First-principles data

With HSE06, we obtain for substitutional Nb on the Pt site (Nb_Pt) (11-fold site) in trigonal Ge1 Pt2 (No. 157) (1 in 18) (remark: doubtful: it includes the strain energy of another functional's geometry) a substitution energy E_sub of 0.5 eV.

With B3PW91, we obtain for a neutral O interstitial in Ga3N2P (R3) (24-atom cell) a calculated widest band gap in the vicinity of the Fermi level of 1.831 eV and a calculated highest occupied to lowest unoccupied eigenvalue gap of 1.831 eV.

With PBEsol, we obtain for substitutional Hg on the Al site (Hg_Al) (next to 8 Al and 4 W) in tetragonal Al5 Ru1 W2 (No. 123) (1 in 20) a mean density of states in a window of roughly ±0.4 eV centred on EF of 0.619 states/eV per atom.

Calculations on tetragonal Cu1 La1 Ni1 Si2 (No. 129) with PET-OMat-S (machine-learned potential) yield a min. optical phonon freq. at Γ (imag. as negative) of 98.30 cm-1.

Calculations on orthorhombic Ca2 O3 S1 Zn2 (No. 25) with WC yield a me* of 0.29 m_0.

With HSE06, we obtain for substitutional Au on the Ag site (Au_Ag) in hexagonal Ag1 Cu1 Fe2 O4 (No. 187) (1 in 4) (remark: doubtful: it includes the strain energy of another functional's geometry) a substitution energy E_sub of 0.1 eV.

With PBEsol+DMFT, we obtain for neutral Zn on the Co site (Zn_Co) in rhombohedral Co1 Ga2 Sc4 Zn1 (No. 166) (32-atom cell) a largest paramagnetic-state d-shell local moment at long times of 0.742 Bohr magnetons and a highest instantaneous on-site magnetic moment of the d electrons of 1.594 Bohr magnetons.

Calculations on MgVO3 (Cmcm) with r2SCAN yield a maximum atom-resolved spin moment of 1.021 Bohr magnetons.

With HSE06, we obtain for monoclinic Cu1 In1 Mg1 Te3 (010) (No. 8) (8.9 Å film) a calculated bandgap energy of 2.1 eV.

With PBEsol, we obtain for a neutral Pt-site vacancy (V_Pt) (4-fold site) in rhombohedral Al1 La1 Pt4 Zn2 (No. 166) (32-atom cell, from the pure elements) an energy of formation of 1.1 eV.

Calculations on neutral Br on the Bi site (Br_Bi) in rhombohedral Ba1 Bi1 Br1 Ca1 (No. 166) (32-atom cell) with HISS (remark: doubtful: the moment doesn't fit the electron count, so bands are partly filled on this k-mesh) yield a calculated widest band gap in the vicinity of the Fermi level of 1.802 eV, a calculated highest occupied to lowest unoccupied eigenvalue gap of 0.000 eV, a total spin magnetic moment of the cell of 1.75 Bohr magnetons and a maximum atom-resolved spin moment of 0.062 Bohr magnetons.

Calculations on Fe substituting for Ti in Sn2TiO4 (P42/mbc) (1 in 4) with r2SCAN+rVV10 (remark: doubtful: the moment doesn't fit the electron count, so bands are partly filled on this k-mesh) yield a calculated widest band gap in the vicinity of the Fermi level of 0.654 eV and a calculated highest occupied to lowest unoccupied eigenvalue gap of 0.000 eV. Measurements on undoped Sn2TiO4 (P42/mbc) find a band gap of 1.5 eV (powder, surface photovoltage spectroscopy).

Calculations on substitutional Sn on the Ir site (Sn_Ir) in trigonal Ge4 Ir1 (No. 152) (1 in 6) with HSE06 (remark: doubtful: it includes the strain energy of another functional's geometry) yield a substitution energy E_sub of 4.0 eV.

Calculations on rhombohedral Ag1 As1 Ni2 O6 (No. 146) with AM05 yield a maximum atom-resolved spin moment of 1.383 Bohr magnetons.

Calculations on SrAgCu2Sb2 (P-3m1) with r2SCAN+SOC yield a mean density of states in a window of roughly ±0.2 eV centred on EF of 0.438 states/eV per atom.

With TASK, we obtain for neutral Na on the Ca site (Na_Ca) in orthorhombic Br2 Ca1 Cl1 Na1 (No. 63) (30-atom cell) a total spin magnetic moment of the cell of 1 Bohr magnetons and a maximum atom-resolved spin moment of 0.115 Bohr magnetons.

Calculations on CuAg3O4 (Fmmm) with SevenNet-0 (machine-learned potential) yield a transverse acoustic velocity vT in polycrystalline form of 1.387 km s⁻¹ and a Debye temperature ΘD from the average sound velocity of 194.0 K.

With SOGGA, we obtain for substitutional In on the Ga site (In_Ga) (site 3 of 3) in monoclinic Al1 Ga1 P2 (No. 5) (1 in 9) (remark: doubtful: it includes the strain energy of another functional's geometry) a substitution energy E_sub of 0.5 eV.

With SevenNet-0 (machine-learned potential), we obtain for orthorhombic Al6 Co5 Fe1 (No. 65) (remark: without LO-TO splitting) an ω_max(Γ) of 351 cm-1.

With r2SCAN+D3(BJ), we obtain for substitutional P on the Se site (P_Se) (site 4 of 4) in trigonal Pt5 S1 Se4 Te5 (No. 156) (1 in 12) a mean density of states in a window of roughly ±0.4 eV centred on EF of 0.335 states/eV per atom.

Calculations on substitutional Ti on the Nb site (Ti_Nb) (next to 9 Nb and 5 Ta) in monoclinic Nb5 Ta2 (No. 12) (1 in 20) with PBEsol yield a mean density of states in a window of roughly ±0.4 eV centred on EF of 1.347 states/eV per atom.

With HSEsol, we obtain for Mo substituting for Co in B2 CoAl (Pm-3m) (1 in 16) a mean density of states in a window of roughly ±0.4 eV centred on EF of 0.191 states/eV per atom.

With r2SCAN, we obtain for neutral Sb on the B site (Sb_B) (site 2 of 2) in monoclinic B2 Ga2 In1 Sb5 (No. 8) (30-atom cell, from the pure elements) (remark: doubtful: it includes the strain energy of another functional's geometry) an energy of formation of 0.0 eV.

With HSE06, we obtain for a neutral Co-site vacancy (V_Co) in ThCr2Si2-type SrCo₂Si₂ (25-atom cell) a mean density of states in a window of roughly ±0.4 eV centred on EF of 0.246 states/eV per atom.